Calculated properties

Q: What does HSE12 give for the (001) surface of RhPtPd4 in C2/m (12.6 Å film) (remark: doubtful: it includes the strain energy of another functional's geometry)?
A: The surface energy σ is 1.95 J/m².

Q: What does r²SCAN give for a Pb substitutional on Cu in tetragonal Cu2ZnSnS4 in I-42m (1 out of 10)?
A: The lattice parameter a is 5.468 Å, the c-axis length is 11.05 Å, the average nearest-neighbor distance at the 4-coordinate dopant site is 2.781 Å and the volume change per atom is 4.268 %.

Q: What does r²SCAN give for tetragonal KRh2P2 in I4/mmm?
A: The lattice parameter a is 3.900 Å, the c-axis length is 13.13 Å, the mass per unit volume is 5.102 g/cc, the average nearest-neighbor distance ⟨dNN⟩ is 2.544 Å and the minimum distance between any two atoms is 2.326 Å.
In the lab, it shows a = 3.884 Å.

Task: estimate the r²SCAN result for Ni5InP in P4/mmm.
Answer: lattice parameter a 3.652 Å and c-axis length 6.368 Å